| compound | symmetry | case | method | remark | result | measured |
|---|---|---|---|---|---|---|
| (10-10)-oriented LiTlGe surface | P6_3mc | 11.7 Å film | PBE | - | near-Fermi-level density of states (DOS, window half-width ≈ 0.2 eV) 0.228 states/eV per atom | - |
| (110)-oriented MnCoPdNi surface | Pmm2 | 8.5 Å film | PBEsol | - | near-Fermi-level density of states (DOS, window half-width ≈ 0.2 eV) 0.978 states/eV per atom; spin polarisation in the vicinity of the Fermi level -52.57 %; maximum local spin moment 3.744 Bohr magnetons | - |
| AuGa | - | (001) surface slab, about 10 Å thick, with Al for the outermost Ga | PBE | doubtful | near-Fermi-level density of states (DOS, window half-width ≈ 0.2 eV) 0.447 states/eV per atom | - |
| L12 MnPt3 | Pm-3m | - | PW91 | - | near-Fermi-level density of states (DOS, window half-width ≈ 0.2 eV) 0.764 states/eV per atom; ⟨v_F⟩ 4.322 10⁵ m/s; spin polarisation in the vicinity of the Fermi level 21.73 %; maximum local spin moment 3.744 Bohr magnetons | ordered moment = 3.6 μB (for Mn, 77 K, neutron diffraction with magnetization) |
| (110)-oriented AuIn surface | P4/mmm | 15.6 Å film | revPBE+D3(BJ) | doubtful | near-Fermi-level density of states (DOS, window half-width ≈ 0.2 eV) 0.307 states/eV per atom | - |
| (010)-oriented WTiO4 surface | Cmmm | 3.5 Å film | PBE | - | near-Fermi-level density of states (DOS, window half-width ≈ 0.2 eV) 0.749 states/eV per atom | - |
| (110)-oriented full-Heusler TiFe2Sn surface | - | 8.4 Å film | PBEsol | doubtful | near-Fermi-level density of states (DOS, window half-width ≈ 0.2 eV) 1.137 states/eV per atom | - |
| (110)-oriented WGeSi surface | I4mm | 13.9 Å film | r2SCAN | - | near-Fermi-level density of states (DOS, window half-width ≈ 0.2 eV) 0.517 states/eV per atom | - |
| (11-20)-oriented MnTiSb2 surface | P-3m1 | 8.0 Å film | PBEsol | - | near-Fermi-level density of states (DOS, window half-width ≈ 0.2 eV) 0.724 states/eV per atom; spin polarisation in the vicinity of the Fermi level 7.94 %; maximum local spin moment 3.734 Bohr magnetons | - |
| Y3Al2 | P42/mnm | (100) surface, 8.2 Å film | PBE | - | near-Fermi-level density of states (DOS, window half-width ≈ 0.2 eV) 1.227 states/eV per atom | - |
| Pt4GeSi | C2/m | (010) surface, 8.0 Å film | PBE | - | near-Fermi-level density of states (DOS, window half-width ≈ 0.2 eV) 0.522 states/eV per atom | - |
| Co2Ni | P-3m1 | (0001) surface, 6.0 Å film | PBEsol | - | near-Fermi-level density of states (DOS, window half-width ≈ 0.2 eV) 1.373 states/eV per atom; spin polarisation in the vicinity of the Fermi level -78.28 %; maximum local spin moment 1.675 Bohr magnetons | - |
| SrGa2H2 | P-3m1 | (11-20) surface, 8.9 Å film | PBE+rVV10L | doubtful | near-Fermi-level density of states (DOS, window half-width ≈ 0.2 eV) 0.206 states/eV per atom | - |
| (100)-oriented Ru2CuAl6 surface | C2/m | 12.5 Å film | r2SCAN | - | near-Fermi-level density of states (DOS, window half-width ≈ 0.2 eV) 0.358 states/eV per atom | - |
| (100)-oriented NbW2Mo2 surface | C2/m | 13.1 Å film | PBE | - | near-Fermi-level density of states (DOS, window half-width ≈ 0.2 eV) 0.686 states/eV per atom | - |
| (010)-oriented InGaSb2 surface | Cm | 11.6 Å film | PBE | doubtful | near-Fermi-level density of states (DOS, window half-width ≈ 0.2 eV) 0.372 states/eV per atom | - |
| TaSnSe4 | C2/m | atomically thin sheet, 1 layer | PBE | - | near-Fermi-level density of states (DOS, window half-width ≈ 0.2 eV) 0.273 states/eV per atom | - |
| (110)-oriented Ru2PtNi surface | Pmmm | 4.3 Å film | optB88-vdW | - | near-Fermi-level density of states (DOS, window half-width ≈ 0.2 eV) 1.704 states/eV per atom | - |
| WMoSi4 | - | (100) surface slab, about 8 Å thick ({001} on the underlying tetragonal axes), with Ge for the outermost Si | LDA | - | near-Fermi-level density of states (DOS, window half-width ≈ 0.2 eV) 0.596 states/eV per atom | - |
| strontium disilicide (SrSi2) | P-3m1 | (11-20) face, 7.9 Å film | vdW-DF-cx | doubtful | near-Fermi-level density of states (DOS, window half-width ≈ 0.2 eV) 0.333 states/eV per atom | - |
| tantalum monosulfide (TaS) | P-6m2 | (11-20) face, 4.9 Å film | PBE | doubtful | near-Fermi-level density of states (DOS, window half-width ≈ 0.2 eV) 0.175 states/eV per atom | - |
| (001)-oriented rock-salt scandium monophosphide surface | Fm-3m | 10.5 Å film | PBEsol | - | near-Fermi-level density of states (DOS, window half-width ≈ 0.2 eV) 0.135 states/eV per atom | - |
| AuAg | - | (11-20) film, about 9 Å thick ({110} on the underlying cubic axes), with Zn for the outermost Ag | PBE | - | near-Fermi-level density of states (DOS, window half-width ≈ 0.2 eV) 0.319 states/eV per atom | - |
| palladium (Pd) | - | (10-10) surface slab, about 14 Å thick, with Rh for the outermost Pd | r2SCAN | - | near-Fermi-level density of states (DOS, window half-width ≈ 0.2 eV) 2.051 states/eV per atom | - |